DFT results

When tetragonal Au3 Nb1 in P4/nmm, tetragonal is calculated with HISS, the V/N is 17.6 Å³/atom.
We ran OFR2 on orthorhombic Nb1 Pt2 Rh2 Ta1 Zn2 in C222, orthorhombic and found that its V/N is 14.7 Å³/atom.
When Zr3Rh in Pm-3n is calculated with TM, the V/N is 19.7 Å³/atom.
We ran r2SCAN on Ba3Sc2Cu2O5S2 in I4/mmm and found that its V/N is 16.7 Å³/atom.
When monoclinic Si4 Ti3 Zr1 in Cm, monoclinic (-1% strain applied along the [100] axis) is calculated with SG4, the V/N is 15.2 Å³/atom.
When GaNbO4 in F-43m is calculated with WC, the V/N is 25.5 Å³/atom. Experimentally, GaNbO4 (C2) has a volume of 12.59 Å³/atom (diffraction).
We ran HSE06 on trigonal Pd9 Ta1 V2 in P-3m1, trigonal and found that its V/N is 14.9 Å³/atom.
We ran PBEsol on trigonal F6 Ge1 Li1 Tl1 in P312, trigonal and found that its V/N is 15.5 Å³/atom.